Calculated properties

Crystal & Symmetry & System & Theory & Remark & Result & measured \\
\hline
ordered In$_{0.75}$Ga$_{0.25}$Se & Pm & ultrathin sheet, number of layers: 1 & SevenNet-0+D3(BJ) (machine-learned potential) & - & cleavage energy E$_{cl}$ 0.29 J/m^2 & - \\
Hf3 N8 Nb4 Zr1 & P$\bar{6}$m2 & - & PET-MAD-S 1.6 (machine-learned potential) & - & bulk modulus B 238 GPa & - \\
CuPt-ordered In$_{0.5}$Al$_{0.5}$P(11$\bar{2}$0) surface & R3m & 8.1-Å-thick slab & DFT (PBE) & - & IP 5.54 eV & - \\
Cr1 Mo2 & I4/mmm & - & DFT (PBE) & - & a-axis length 3.070 Å; unit-cell parameter c 9.194 Å; mass per unit volume 9.351 g/cc; avg. NN distance r$_{NN}$ 2.635 Å; minimum atomic pair distance r$_{min}$ 2.635 Å & - \\
Cd1 Pb1 Te2(11$\bar{2}$0) surface & R$\bar{3}$m & 4.4-Å-thick slab & DFT-LDA & - & calculated band gap 0.94 eV & - \\
stishovite (SiO2) & P42/mnm & (001) surface, 8.1 Å film & DFT (PBEsol) & - & E$_{vac}$ − E$_{CBM}$ 4.27 eV & SiO2 (amorphous): electron affinity = 0.9 eV (300 K, approximate) \\
La1 Ni1 Si2(001) surface & Cmcm & 4.1-Å-thick slab & r2SCAN meta-GGA & - & work function φ 3.60 eV & - \\
orthorhombic molybdenum digermanide & - & point defect Si$_\text{Ge}$ (10-fold site), 6.25% Si-doped & DFT (PBEsol) & - & density of states within about 0.4 eV of the Fermi energy 0.144 states/eV per atom & - \\
AgAl5 & C2/m & - & optB86b-vdW & - & calculated band gap 0.00 eV & - \\
Cs1 O3 Sb1 & Pm$\bar{3}$m & - & DFT-LDA & - & calculated electronic gap between occupied and empty levels 0.000 eV & - \\
Hf3 O8 Si1 & Cmmm & - & DFT (PBEsol) & - & volume per atom 11.2 Å^3/atom & - \\
Pt2S2SeTe & P3m1 & sheet, 1 layer & PBE+D3(BJ) & - & enthalpy of formation -0.26 eV/atom & - \\
Co1 O4 Sb1(100) surface & I$\bar{4}$m2 & 7.8-Å-thick slab & DFT (PBE) & - & avg. NN distance r$_{NN}$ 1.915 Å; geometric slab thickness excluding atomic radii 6.443 Å; minimum atomic pair distance r$_{min}$ 1.799 Å & - \\
wolframite-type magnesium tungstate(001) surface & - & 10.0-Å-thick slab & HSE06@PBE & - & calculated E$_g$^dir 5.488 eV & bulk MgWO4 (wolframite, P2/c): band gap = 4.06 eV (direct, optical absorption) \\
ordered GeS$_{0.4}$Te$_{0.6}$(010) surface & Cm & 8.0-Å-thick slab & DFT (PBEsol) & - & surface formation energy 0.32 J/m^2 & - \\
Rh1 Ru2(001) surface & Cmcm & 8.5-Å-thick slab & optB88-vdW & doubtful: it includes the strain energy of another functional's geometry & surface formation energy 2.66 J/m^2 & - \\
Ge1 Mg2 O6 Sn1 & R3 & point defect In$_\text{Sn}$, 1 out of 4 & DFT (PBE) & - & a-axis length 5.188 Å; unit-cell parameter c 13.95 Å; average distance from the impurity site to the 6 nearest atoms 2.198 Å; change in cell volume per atom 0.530 % & - \\
ordered Hf$_{0.5}$Zr$_{0.5}$O$_2$(001) surface & P2$_1$/c & 10.7-Å-thick slab & DFT (PBE) & - & E$_{vac}$ − E$_{CBM}$ 2.94 eV & - \\
rutile VO2 & P42/mnm & (001) surface, 7.1 Å film & DFT (PBEsol) & - & density of states within about 0.2 eV of the Fermi energy 0.466 states/eV per atom; DOS spin polarization near E$_F$ 92.20 %; maximum site-projected spin moment 1.005 Bohr magnetons & - \\
Ag4Br3Cl & Pm-3m & Zn substituting for Ag (next to 6 Br), 1 in 16 & MACE-MPA-0 (machine-learned potential) & - & substitution energy E$_{sub}$ -0.31 eV & - \\
silver tetrafluoroaurate (AgAuF$_4$) & I4/mcm & - & HSE06@PBE & - & calculated max. energy gap near E$_F$ 3.040 eV; calculated electronic gap between occupied and empty levels 3.040 eV & - \\
tetradymite (Bi$_2$Te$_2$S) & R$\bar{3}$m & ultrathin sheet, 2 layers thick & PBE+D3(BJ) & - & calculated band gap 0.56 eV & bulk Bi2Te2S (R-3m): band gap = 0.22 eV (polycrystal, from the Seebeck coefficient against temperature) \\
As3 B1 In2 & P3m1 & - & PBE+D3(BJ) & doubtful: it includes the strain energy of another functional's geometry & enthalpy of formation 0.21 eV/atom & - \\
spinel magnesium indium oxide & - & neutral point defect H$_\text{i}$, 28-atom host supercell & r2SCAN meta-GGA & doubtful & net spin magnetization integrated over the cell 0.213 Bohr magnetons; maximum site-projected spin moment 0.027 Bohr magnetons & - \\
NaBi & P4/mmm & - & DFT (PBE) & - & a-axis length 3.443 Å; unit-cell parameter c 4.903 Å & a = 3.47, c = 4.81 Å (NaBi type) \\
Hf2SiGe & Pmmm & - & LAK & - & calculated band gap 0.00 eV & - \\
barium carbonate (BaCO$_3$) & R3m & (11$\bar{2}$0) facet, 10.8-Å-thick slab & HSE06@PBE & - & IP 6.54 eV & - \\
Al1 As1 Ga1 N1 & Pmm2 & - & DFT (PBEsol) & - & Ga$_2$NAs–Al$_2$NAs mixing energy (P$\bar{4}$m2 endmembers as reference) -3.188 meV/atom & - \\
indium (In) & - & (110)-oriented film, approximately 15 Å thick, with Sb on the outermost In sites & DFT (PBE) & - & work function φ 4.60 eV & - \\
Al1 Ga2 In2 P5 & I$\bar{4}$m2 & - & DFT (PBE) & - & enthalpy of formation -0.37 eV/atom & - \\
Ga1 Sb3 Se2 Te4 & - & ultrathin sheet & DFT (PBEsol) & doubtful: the gap is so narrow that the bands may be crossed or inverted & calculated band gap 0.04 eV & - \\
ordered PtGe$_{0.5}$Si$_{0.5}$ & - & (100)-oriented film, film thickness ca. 7 Å, Miller indices {110} in the underlying tetragonal lattice, Ta substitution at the outermost Ge positions & DFT (PBEsol) & - & avg. NN distance r$_{NN}$ 2.478 Å; geometric thickness (center to center of the outermost atoms) 4.961 Å; separation between a replacement atom and the closest atom in the rest of the thin film 2.485 Å & - \\